Computed values

formula  space group  case  method  result  experimental value
rubidium copper oxide (RbCuO2)  #15  Ba on the Rb site, 1 in 8  DFT-r2SCAN  lattice constant a 4.811 Å; lattice constant b 11.74 Å; lattice constant c 5.437 Å; mean distance from the doped site to its 6 nearest neighbours 2.712 Å; change in volume per atom -1.161 %  -
YB4  P4/mbm  S substituting for B (site 2 of 3), 3.12% S  DFT-r2SCAN  lattice constant a 7.130 Å; lattice constant c 4.066 Å; mean distance from the doped site to its 3 nearest neighbours 1.873 Å; change in volume per atom 1.984 %  -
HfK2TeO6  #225  -  DFT-r2SCAN  lattice constant a 8.008 Å  -
Ga3AlN2P2  Amm2  -  DFT-r2SCAN  lattice constant a 3.504 Å; lattice constant b 7.069 Å; lattice constant c 9.871 Å  -
L12 Cu3Au  -  Sb on the Cu site, 1 in 24  DFT-r2SCAN  lattice constant a 3.771 Å; mean distance from the doped site to its 12 nearest neighbours 2.758 Å; change in volume per atom 3.082 %  -
intermetallic Ti6FeCo  #12  -  DFT-r2SCAN  lattice constant a 5.341 Å; lattice constant b 8.885 Å; lattice constant c 3.032 Å; density 5.638 g/cm³; mean distance to the nearest neighbour 2.535 Å; mean distance from Fe to its 8 nearest neighbours 2.576 Å  -
AsSeBr  #11  -  HSE06+D3  lattice constant a 6.482 Å; lattice constant b 3.780 Å; lattice constant c 6.666 Å; density 4.755 g/cm³; mean distance to the nearest neighbour 2.568 Å; mean distance from Se to its 3 nearest neighbours 2.552 Å  -
CoBr2  P-3m1  -  r2SCAN+rVV10  lattice constant a 3.720 Å; lattice constant c 6.087 Å; density 4.981 g/cm³; mean distance to the nearest neighbour 2.578 Å; mean spacing of the layers 6.087 Å  a = 3.69 Å, density = 4.91 g/cm³ (hexagonal, 298 K)
Ga5InP4As2  #6  -  DFT-r2SCAN  lattice constant a 6.865 Å; lattice constant b 3.950 Å; lattice constant c 9.694 Å  -
CsIO3  Pmn21  Ge substituting for I, 1 in 6  DFT-HSE06  lattice constant a 6.616 Å; lattice constant b 4.815 Å; lattice constant c 6.776 Å; mean distance from the doped site to its 3 nearest neighbours 1.704 Å; change in volume per atom 1.354 %  -
zirconium rhenium sulfide (ZrReS4)  -  Nb on the Re site in a sheet, 1 in 6  DFT-r2SCAN  lattice constant a 6.844 Å; lattice constant b 11.97 Å; height between the outermost atoms 3.266 Å; mean distance from the doped site to its 7 nearest neighbours 2.580 Å; change in area per atom 1.108 %  -
intermetallic Ru2RhCo2Al5  #1  Ni on the Co site (14-fold site), 1 in 6  DFT-r2SCAN  lattice constant a 2.955 Å; lattice constant b 6.505 Å; lattice constant c 6.526 Å; mean distance from the doped site to its 14 nearest neighbours 2.695 Å; change in volume per atom 0.213 %  -
CoNi3  P4/mmm  -  DFT-PBEsol  lattice constant a 2.440 Å; lattice constant c 6.961 Å; density 9.413 g/cm³; mean distance to the nearest neighbour 2.440 Å; shortest distance between two atoms 2.440 Å  -
scandium zinc nitride (Sc3ZnN2)  #194  Al on the Zn site, 1 in 8  DFT-PBEsol  lattice constant a 3.167 Å; lattice constant c 19.39 Å; mean distance from the doped site to its 12 nearest neighbours 3.088 Å; change in volume per atom 0.332 %  -
Al6P4AsSb  #6  -  DFT-r2SCAN  lattice constant a 6.892 Å; lattice constant b 3.975 Å; lattice constant c 9.740 Å  -
L12 AgPt3  #221  Ta on the Pt site, 1 in 24  DFT-r2SCAN  lattice constant a 3.974 Å; mean distance from the doped site to its 12 nearest neighbours 2.778 Å; change in volume per atom 0.480 %  -